PET-OMat-S (machine-learned potential) run on LiNi7 (Fm-3m) finished: bulk modulus B = 171 GPa
MACE-MPA-0 (machine-learned potential) run on TbY2AuZn2 (P-3m1) finished: bulk modulus B = 64 GPa
PET-OMAD-S (machine-learned potential) run on MgPbSe2 (P-3m1) finished: bulk modulus B = 54 GPa
DFT (PBEsol) run on Cr2GaC (R3m) finished: bulk modulus B = 208 GPa; vs expt.: Cr2GaC (P63/mmc): bulk modulus 188 GPa (powder, synchrotron XRD in a diamond anvil cell to 50 GPa)
DFT-LDA run on Ca4As2ClI (R-3m) finished: bulk modulus B = 39 GPa
DFT (PBEsol) run on AlGa11 (Cm) finished: bulk modulus B = 51 GPa
PET-OMAD-S (machine-learned potential) run on In2AlGaTe4 (P1) finished: bulk modulus B = 21 GPa
DFT (PBEsol) run on AuCu7 (Fm-3m) finished: bulk modulus B = 169 GPa
PET-OMat-S (machine-learned potential) run on BaPt2B2C (I4/mmm) finished: bulk modulus B = 159 GPa
MACE-MPA-0 (machine-learned potential) run on Ag2HgSiSeTe3 (Cm) finished: bulk modulus B = 35 GPa
r2SCAN meta-GGA run on BaSrPb (F-43m) finished: bulk modulus B = 23 GPa
SevenNet-l3i5 (machine-learned potential) run on Re3SnGe2 (P6/mmm) finished: bulk modulus B = 156 GPa
PET-OMat-S (machine-learned potential) run on V2Nb3N5 (P-6m2) finished: bulk modulus B = 323 GPa
DFT (PBEsol) run on Cs2Na2OI2 (I4/mmm) finished: bulk modulus B = 13 GPa
PET-OMAD-S (machine-learned potential) run on Zr3B4 (Immm) finished: bulk modulus B = 183 GPa
DFT (PBEsol) run on Mg2CdZnS4 (Amm2) finished: bulk modulus B = 62 GPa
HSE06 hybrid DFT run on Cd2AlIn3O8 (R-3m) finished: bulk modulus B = 154 GPa
PET-MAD-S 1.6 (machine-learned potential) run on Sn5C3Si2 (Cm) finished: bulk modulus B = 79 GPa
PET-OMAD-S (machine-learned potential) run on Ag4SnSb (C2/m) finished: bulk modulus B = 78 GPa
DFT (PBEsol) run on SrZn2GaSi (I4mm) finished: bulk modulus B = 68 GPa
DFT (PBEsol) run on PbZnSn2Se4 (C2/m) finished: bulk modulus B = 48 GPa
SevenNet-l3i5 (machine-learned potential) run on In3AlP3Sb (Cm) finished: bulk modulus B = 56 GPa
EAM (force field) run on Ti2PtAg (P4/mmm) finished: bulk modulus B = 126 GPa
MACE-MPA-0 (machine-learned potential) run on InGa5B2P8 (R3m) finished: bulk modulus B = 80 GPa